First-principles data

Within DFT-r2SCAN, the strontium copper fluoride SrCuF4 (space group No. 140) is found to have a mean atomic volume of 14 Å3/atom. In the lab, it shows a volume of 14.16 Å³/atom (diffraction).
intermetallic MgRu5 (space group No. 193) was studied in DFT-r2SCAN, where its formation energy per atom equals 0.2 eV atom⁻¹.
Within r2SCAN+rVV10, GeSe3S (space group P-1) is found to have a formation energy per atom of -0.1 eV atom⁻¹.
intermetallic Cr2Cu5Ga3 (space group No. 11) was studied in DFT-r2SCAN, where its mean atomic volume equals 13 Å3/atom.
Within r2SCAN+rVV10, Ga2TeF4 (space group Pc) is found to have a formation energy per atom of -2.3 eV atom⁻¹.
Within DFT-r2SCAN, K5 N3 Si1 (space group No. 115) (remark: the magnetic order is undecided) is found to have a magnetic moment per atom of 0.0 μB per atom.
pyrite platinum dinitride was studied in the RPA on the bulk modulus (on r2SCAN's orbitals), where its bulk modulus K calculated within the RPA equals 327 GPa. In experiments on PtN2 (Pa-3), the bulk modulus is 354 GPa (X-ray equation of state).
Within DFT-r2SCAN, intermetallic V2GaSn (space group No. 225) is found to have a theoretical density of 7.21 g/cm³, an energy above the convex hull of competing phases of 144 meV per atom, an E_coh of 3.93 eV atom⁻¹ and an electronic density of states at the Fermi level N(EF) of 0.48 per eV per atom.